NiYSi (space group P-6m2) by r2SCAN => calculated band gap E_g 0.00 eV
alpha-PbO by HSE06 => calculated band gap E_g 1.89 eV; vs observed: band gap = 1.92 eV (α-PbO litharge, tetragonal)
Be2MgAs2 (space group P-3m1) by HSE06 => calculated band gap E_g 0.96 eV
Ta10Pt18B9 (space group P-3m1), no spin by r2SCAN => calculated band gap E_g 0.00 eV
RbBC8 (space group Ama2) by HSE06 => calculated band gap E_g 0.19 eV
B4AsP3 (space group P-43m) by HSE06 => calculated band gap E_g 1.89 eV
Rh4GaFeCu4O11 (space group P3m1) by r²SCAN+U => calculated band gap E_g 0.72 eV
Sc2IrO5 (space group Cc) by HSE06 => calculated band gap E_g 0.96 eV
Re4Sb2Se11 (space group P1) by HSE06 => calculated band gap E_g 1.23 eV
GaAuMn6Nb4 (space group P-3m1) by r2SCAN => calculated band gap E_g 0.00 eV
Al2GaScO6 (space group Cm) by r2SCAN => calculated band gap E_g 4.53 eV
Ti3AlDyCa3O12 (space group Pc) by B3LYP (remark: 4f levels left out) => calculated band gap E_g 4.55 eV
Sb2Se2S (space group Pnma) by G0W0 with spin-orbit coupling => calculated band gap E_g 1.51 eV; vs observed: Sb2Se2S (alloy, Pnma): band gap = 1.25 eV (nanostructure, optical absorption)
Hf2Si (space group Pnma) by HSE06 => calculated band gap E_g 0.00 eV
CuAu-ordered InCuS2 (space group P-4m2) by HSE06 => calculated band gap E_g 1.13 eV; vs observed: InCuS2 (I-42d): band gap = 1.55 eV (bulk)
MoP2S2 (space group P6_3/mmc) by HSE06 => calculated band gap E_g 1.11 eV
Be15SiB2C6 (space group P-4m2) by r2SCAN => calculated band gap E_g 0.78 eV
Bi2YSbTe6 (space group C2/m) by r²SCAN+rVV10 => calculated band gap E_g 1.12 eV
BiTa7 (space group Pm-3) by r2SCAN => calculated band gap E_g 0.00 eV
Ta2NO7 (space group P-1) by r²SCAN+rVV10 => calculated band gap E_g 2.08 eV
Mn3CoH (space group P4/mmm) by r2SCAN => calculated band gap E_g 0.00 eV
MnTe2 (space group Pnnm) by r2SCAN => calculated band gap E_g 0.00 eV
SbS2F6 (space group P-1) by HSE06 => calculated band gap E_g 3.25 eV
BiFr5H2 (space group Ibam) by HSE06 => calculated band gap E_g 0.84 eV
Hf3N4 (space group Cmcm) by r2SCAN => calculated band gap E_g 0.28 eV; vs observed: Hf3N4 (cubic Th3P4 type, I-43d): band gap = 1.8 eV (nearly direct; spectroscopy combined with theory, soft X-ray spectroscopy)
ZrCoPdIn (space group F-43m) by r2SCAN => calculated band gap E_g 0.00 eV
PtBiO4 (space group P2/m) by r²SCAN+rVV10 => calculated band gap E_g 0.00 eV
Mg4Si2O7(OH)2·H2O (space group Imm2) by HSE06 => calculated band gap E_g 6.23 eV
Be4CuO5 (space group Imma) by HSE06 => calculated band gap E_g 3.46 eV
MgV2Se4 (space group C2/m) by r²SCAN+rVV10 => calculated band gap E_g 0.42 eV
Nb3InO6 (space group P6_322) by r2SCAN => calculated band gap E_g 0.68 eV
ordered Ba1.5Sr0.5TiReO6 (space group Pn-3m) by HSE06 => calculated band gap E_g 0.79 eV